{"formula": "cubic boron arsenide", "sg": "F-43m, No. 216", "case": "+3% equibiaxial strain in (001)", "xc": "PBEsol on HSE06 bands + SOC", "direction-averaged μe at 300 K [cm² V⁻¹ s⁻¹]": 1924, "mean μe in the strained plane at 300 K [cm² V⁻¹ s⁻¹]": 2672, "out-of-plane electron mobility at 300 K under in-plane strain [cm² V⁻¹ s⁻¹]": 428.6, "300 K hole mobility μp, avg. over crystal directions [cm² V⁻¹ s⁻¹]": 10180, "hole mobility at 300 K averaged over directions in the strained plane [cm² V⁻¹ s⁻¹]": 10520, "hole drift mobility perpendicular to the plane of strain (T = 300 K) [cm² V⁻¹ s⁻¹]": 9506}
{"formula": "zinc silicon nitride", "sg": "R3m, No. 160", "case": "+1.5% equibiaxial strain in (11-20)", "xc": "PBEsol on HSE06 bands + SOC", "direction-averaged μe at 300 K [cm² V⁻¹ s⁻¹]": 707.6, "mean μe in the strained plane at 300 K [cm² V⁻¹ s⁻¹]": 652.5, "out-of-plane electron mobility at 300 K under in-plane strain [cm² V⁻¹ s⁻¹]": 817.6, "300 K hole mobility μp, avg. over crystal directions [cm² V⁻¹ s⁻¹]": 59.70, "hole mobility at 300 K averaged over directions in the strained plane [cm² V⁻¹ s⁻¹]": 22.77, "hole drift mobility perpendicular to the plane of strain (T = 300 K) [cm² V⁻¹ s⁻¹]": 133.6}
{"formula": "AlB3N4", "sg": "P-43m, No. 215", "xc": "PBEsol on HSE06 bands + SOC", "direction-averaged μe at 300 K [cm² V⁻¹ s⁻¹]": 751.7, "300 K hole mobility μp, avg. over crystal directions [cm² V⁻¹ s⁻¹]": 143.5}
{"formula": "GaAlP2", "sg": "P3m1", "xc": "PBEsol on HSE06 bands + SOC", "direction-averaged μe at 300 K [cm² V⁻¹ s⁻¹]": 405.1, "mobility of electrons within the basal plane at T = 300 K [cm² V⁻¹ s⁻¹]": 395.7, "μe,∥c (300 K) [cm² V⁻¹ s⁻¹]": 423.9, "300 K hole mobility μp, avg. over crystal directions [cm² V⁻¹ s⁻¹]": 166.3, "basal-plane μp at 300 K [cm² V⁻¹ s⁻¹]": 191.2, "hole mobility μh along [001] at 300 K [cm² V⁻¹ s⁻¹]": 116.5}
{"formula": "Mg3ZnO4", "sg": "Pm-3m, No. 221", "case": "-3% equibiaxial strain in (001)", "xc": "PBEsol on HSE06 bands + SOC", "direction-averaged μe at 300 K [cm² V⁻¹ s⁻¹]": 234.2, "mean μe in the strained plane at 300 K [cm² V⁻¹ s⁻¹]": 244.8, "out-of-plane electron mobility at 300 K under in-plane strain [cm² V⁻¹ s⁻¹]": 212.9}
{"formula": "Mg2Si", "sg": "Fm-3m", "case": "-2.4% biaxial strain in the (001) plane", "observed": "unstrained Mg2Si (Fm-3m): electron mobility = 400 cm²/(V s) (298 K), hole mobility = 65 cm²/(V s) (300 K, Hall mobility)", "xc": "PBEsol on HSE06 bands + SOC", "direction-averaged μe at 300 K [cm² V⁻¹ s⁻¹]": 643.5, "mean μe in the strained plane at 300 K [cm² V⁻¹ s⁻¹]": 583.0, "out-of-plane electron mobility at 300 K under in-plane strain [cm² V⁻¹ s⁻¹]": 764.5, "300 K hole mobility μp, avg. over crystal directions [cm² V⁻¹ s⁻¹]": 243.5, "hole mobility at 300 K averaged over directions in the strained plane [cm² V⁻¹ s⁻¹]": 256.4, "hole drift mobility perpendicular to the plane of strain (T = 300 K) [cm² V⁻¹ s⁻¹]": 217.8}
{"formula": "AlBP2", "sg": "P3m1, No. 156", "case": "-0.5% equibiaxial strain in (11-20)", "xc": "PBEsol on HSE06 bands + SOC", "direction-averaged μe at 300 K [cm² V⁻¹ s⁻¹]": 706.3, "mean μe in the strained plane at 300 K [cm² V⁻¹ s⁻¹]": 639.4, "out-of-plane electron mobility at 300 K under in-plane strain [cm² V⁻¹ s⁻¹]": 840.1, "300 K hole mobility μp, avg. over crystal directions [cm² V⁻¹ s⁻¹]": 344.4, "hole mobility at 300 K averaged over directions in the strained plane [cm² V⁻¹ s⁻¹]": 388.5, "hole drift mobility perpendicular to the plane of strain (T = 300 K) [cm² V⁻¹ s⁻¹]": 256.0}
{"formula": "AlBN2", "sg": "P-4m2, No. 115", "xc": "PBEsol on HSE06 bands + SOC", "direction-averaged μe at 300 K [cm² V⁻¹ s⁻¹]": 658.8, "mobility of electrons within the basal plane at T = 300 K [cm² V⁻¹ s⁻¹]": 771.9, "μe,∥c (300 K) [cm² V⁻¹ s⁻¹]": 432.7, "300 K hole mobility μp, avg. over crystal directions [cm² V⁻¹ s⁻¹]": 91.36, "basal-plane μp at 300 K [cm² V⁻¹ s⁻¹]": 104.7, "hole mobility μh along [001] at 300 K [cm² V⁻¹ s⁻¹]": 64.62}